DFT results

| formula | space group | case | method | remark | cell volume per atom [Å^3/atom] | expt. |
|---|---|---|---|---|---|---|
| FePt2Ni | P4/mmm | at 3 GPa | PBE | - | 13.6 | - |
| ZrVMoSi6 | P2 | +0.8% biaxial strain in the (001) plane | PET-MAD-S 1.6 (machine-learned potential) | - | 14.2 | - |
| AsCl2Cu3P2 | Fmm2 | under 1.5 GPa pressure | PET-OMAD-S (machine-learned potential) | - | 18.5 | - |
| Mo3N4Nb | P2/m | - | SCAN | - | 10.2 | - |
| rock-salt lead selenide | Fm-3m | - | PBE | - | 29.9 | volume 28.71 Å³/atom (diffraction) |
| N6Ti5Zr | C2/m | uniaxial strain ∥ [010]: -1.2% | PET-OMAD-S (machine-learned potential) | - | 9.7 | - |
| 3R-MoSSe | - | (0001) biaxial strain, ε = +1% | SevenNet-0+D3(BJ) (machine-learned potential) | - | 18.6 | - |
| AlAs4In6Sb3 | R3m | (0001) biaxial strain, ε = -2% | PBEsol | - | 29.8 | - |
| NaCl-type scandium phosphide | - | - | optB88-vdW | - | 18.7 | volume 18.74 Å³/atom (diffraction) |
| Al2CNZr4 | P-3m1 | uniaxial strain ∥ [11-20]: -4.5% | PBEsol | - | 16.1 | - |
| LiBO2 (lithium metaborate) | P3m1 | - | PBE+D3(BJ) | - | 7.4 | LiBO2 (P21/c): volume 9.26 Å³/atom (diffraction) |
| K3O8TmV2 | P-3m1 | - | PBE+U | - | 16.9 | volume 16.29 Å³/atom (293 K, diffraction) |
| B5N2P3 | R3m | - | PBEsol | - | 9.3 | - |
| ordered Ba0.5Sr0.5TiO3 | Pm | under 6 GPa pressure | rigid-ion Morse (force field) | doubtful | 12.0 | - |
| HfZrN2 | P-6m2 | - | r2SCAN+SOC | - | 11.8 | - |
| Ge2PbSi16Sn | Pm | (001) biaxial strain, ε = +1.5% | PET-OMat-S (machine-learned potential) | - | 22.8 | - |